1. BiSbS3, sheet, on the lattice of BiSbSe3: WC (remark: without LO-TO splitting) highest Γ-point phonon frequency 257 cm^-1
2. orthorhombic Sc2ZrNbAg4 (Pmm2, #25): PET-OMat-S (machine-learned potential) (remark: without LO-TO splitting) highest Γ-point phonon frequency 201 cm^-1
3. rhombohedral YInN2 (R-3m, #166): PET-OMAD-S+D3(BJ) (machine-learned potential) (remark: without LO-TO splitting) highest Γ-point phonon frequency 565 cm^-1
4. delafossite silver aluminate (R-3m, #166), -2.4% uniaxial strain along [0001]: GGA-PBEsol (remark: without LO-TO splitting) highest Γ-point phonon frequency 732 cm^-1 [experiment: unstrained AgAlO2 (3-layer polytype, R-3m): highest zone-centre phonon = 711 cm⁻¹ (powder, Raman)]
5. orthorhombic GeSiO4 (Cmmm, #65), on the lattice of SnSiO4: GGA-PBEsol (remark: without LO-TO splitting) highest Γ-point phonon frequency 710 cm^-1
6. 2H-WSe2 (P63/mmc): rev-vdW-DF2 (remark: without LO-TO splitting) highest Γ-point phonon frequency 300 cm^-1 [experiment: highest zone-centre phonon = 310 cm⁻¹ (resonant Raman scattering)]
7. anatase-type tin dioxide: SevenNet-0+D3(BJ) (machine-learned potential) (remark: without LO-TO splitting) highest Γ-point phonon frequency 696 cm^-1 [experiment: SnO2 (rutile, P42/mnm): highest zone-centre phonon = 782 cm⁻¹ (single crystal, B2g, Raman active)]
8. trigonal sulfur (P3121, #152): GGA-PBE (remark: without LO-TO splitting) highest Γ-point phonon frequency 486 cm^-1 [experiment: S (Fddd): highest zone-centre phonon = 477 cm⁻¹ (the highest of the modes with A_g symmetry, below 20 K, by vibrational spectroscopy)]
9. beta-tridymite silica, -0.8% uniaxial strain along [0001]: RPBE (remark: without LO-TO splitting) highest Γ-point phonon frequency 1213 cm^-1 [experiment: unstrained SiO2 (P42/mnm): highest zone-centre phonon = 966.2 cm⁻¹ (Raman)]
10. 2H-WS2 (P63/mmc): rVV10 (remark: without LO-TO splitting) highest Γ-point phonon frequency 418 cm^-1 [experiment: highest zone-centre phonon = 438 cm⁻¹ (at 300 K, by infrared reflectance, on a pressed pellet)]
11. tetragonal Sn3In2O6 (I4/mmm, #139): GGA-PBEsol (remark: without LO-TO splitting) highest Γ-point phonon frequency 582 cm^-1
12. rock-salt HfC (Fm-3m), -3% biaxial strain in the (001) plane, other dimensions held: GGA-PBE (remark: without LO-TO splitting) highest Γ-point phonon frequency 517 cm^-1